DFT results

At the CHGNet 0.3.0 (machine-learned potential) level, rhombohedral iron(III) fluoride (R-3c) (remark: not the ground state) shows a volume of 13.5 Å3/atom. In the lab, it shows a volume of 12.98 Å³/atom (diffraction).
According to CAM-B3LYP, AgIn2SbTe2 (I-4m2) has a volume of 34.7 Å3/atom.
According to rVV10, Nb3SnS8 (P-3m1) has a volume of 21.6 Å3/atom.
At the DFT (r2SCAN) level, 6H-silicon carbide ((11-20) in-plane biaxial strain of +1%) shows a volume of 10.5 Å3/atom. In the lab, unstrained SiC (6-layer polytype, P63mc) shows a volume of 10.36 Å³/atom (diffraction).